Calculated properties

formula; symmetry; case; functional; remark; work function φ [eV]; lab value
NbMnGe; P-62m; (10-10) surface, 11.0 Å film; LDA; -; 4.37; -
half-Heusler LuAuSn(110) slab; -; thickness t = 11.8 Å; vdW-DF-C09; -; 3.89; -
fcc Ni(001) slab; -; thickness t = 8.8 Å; vdW-DF-cx; -; 5.08; work function = 5.22 eV ((001) face)
1T-TiSe2; No. 164; atomically thin sheet, 5L; optB88-vdW; doubtful; 5.59; -
Hf3S4Se2; -; neutral vacant Se site (site 2 of 2) in a sheet, 27-atom host supercell; GGA-PBEsol; -; 4.82; -
NbCu; P63/mmc; (10-10) surface, 6.9 Å film; GGA-PBEsol; -; 4.73; -
PtSn4(110) slab; No. 68; thickness t = 8.5 Å; PW91; -; 4.16; PtSn4 (orthorhombic PtSn4, Ccce): work function = 4.7 eV (film, (010) face, photoemission secondary electron cut-off)
CuAuSn(001) slab; No. 139; thickness t = 19.4 Å; GGA-PBE; -; 4.51; -